Calculated properties

Tl2VCS in P-6m2 / BLYP / net magnetic moment μ 0.21 μB/atom
CoPdNi in P-3m1 / LDA (VWN) / density of states within about 0.2 eV of the Fermi energy 1.265 states/eV per atom / spin polarisation near the Fermi level -70.53 % / maximum spin magnetic moment on a single atom 1.781 μ_B
V3Tl2O8 in P4bm / r2SCAN meta-GGA / maximum spin magnetic moment on a single atom 0.960 μ_B
ordered In0.5Ga0.5N in Cm, +1% uniaxial strain along [001], other dimensions held / SevenNet-l3i5 (machine-learned potential) / ΔE vs. the undeformed cell 0.999 meV/atom / uniaxial stress σ (positive in tension) 2.306 GPa
NbNiAl2 in I-4m2, +3% biaxial strain in the (001) plane, other dimensions held / r2SCAN meta-GGA / calculated energy gap 0.00 eV
ordered Hf0.5Zr0.5S2, freestanding sheet / DFT (PBE) / mean NN distance 2.557 angstrom / thickness d from the bottommost to the topmost atom 2.896 angstrom / unit-cell edge length a 3.667 angstrom / length of lattice vector b 6.352 angstrom / average distance from the Zr site to its 6 nearest neighbors 2.573 angstrom
GeHf2O6 in C222, at 0.5 GPa / SevenNet-0 (machine-learned potential) / V/N 22.1 Å³/atom
Ba2TiMnO6 in P4/mmm, on the lattice of Ba2ZrMnO6 / BLYP / net magnetic moment μ 0.31 μB/atom
alpha-CsCl in Pm-3m, -1.5% biaxial strain in the (001) plane / DFT (PBE) (remark: without LO-TO splitting) / highest-frequency Γ mode without LO–TO splitting 81 cm^-1 [experiment: CsCl (Pm-3m): highest zone-centre phonon 101 cm⁻¹ (film, far-infrared transmission)]
HfV4S5Se5 in P3m1, at 2 GPa / rSCAN / net magnetic moment μ 0.28 μB/atom
BiInSe2Te, freestanding sheet, +1% biaxial strain in its plane / DFT (PBEsol) / ΔE vs. the undeformed cell 1.204 meV/atom / mean in-plane 2D stress (positive = tensile) 0.821 N/m
BiSbI6, freestanding sheet, -2% uniaxial strain along a shortest lattice vector / DFT-LDA / average electron effective mass 0.31 mₑ
FePd in R-3m / r2SCAN meta-GGA / density of states within about 0.2 eV of the Fermi energy 0.847 states/eV per atom / spin polarisation near the Fermi level -68.83 % / maximum spin magnetic moment on a single atom 3.214 μ_B [experiment: FePd (CuAuI type, P4/mmm): ordered moment 2.85 μB (for Fe)]
CaPbTi2O6 in P4/mmm / DFT (PBE) / formation energy -2.69 eV per atom
PdAuSn8 in C222 / vdW-DF-C09 / calculated energy gap 0.00 eV
ordered ZnS0.5Se0.5 in P3m1 / DFT (PBE) / calculated energy gap 1.45 eV
ordered Cd0.5Hg0.5Te in R3m / DFT (PBE) / G_Hill 13.02 GPa / polycrystalline Young's modulus (Hill) 34.71 GPa / elastic stiffness c11 56.20 GPa / elastic stiffness c12 26.28 GPa / elastic stiffness c13 22.16 GPa / elastic stiffness c33 58.83 GPa
LiYTe2 in R-3m / HSE06@PBE / calculated Eg (direct) 2.986 eV
ordered Mg0.5Cd0.5S in R3m, -1.5% biaxial strain in the (10-10) plane / DFT (PBE) / calculated Eg (direct) 1.928 eV
Mg3ZnO4 in R-3m / optB88-vdW / calculated Eg (direct) 3.338 eV
NbSnS4, freestanding sheet, +1.5% uniaxial strain in its plane, at right angles to a shortest lattice vector / DFT (PBE) / density of states within about 0.2 eV of the Fermi energy 0.450 states/eV per atom
Cs2ZrBr3I3 in R3m / DFT (PBEsol) / calculated Eg (direct) 1.902 eV
ZrTiO4 in R-3m / MACE-MPA-0 (machine-learned potential) / elastic stiffness c44 166.7 GPa / isotropic Poisson ratio (VRH) 0.341 / vL (polycrystal) 8.050 km/s / speed of sound (shear waves, polycrystal) 3.955 km/s / θD^el 605.2 K
B3 MgO / PBEsol+U / bulk modulus B 120 GPa [experiment: MgO (B1 halite (rocksalt), Fm-3m): bulk modulus 159.6 GPa (single crystal, single-crystal synchrotron XRD in diamond-anvil cell)]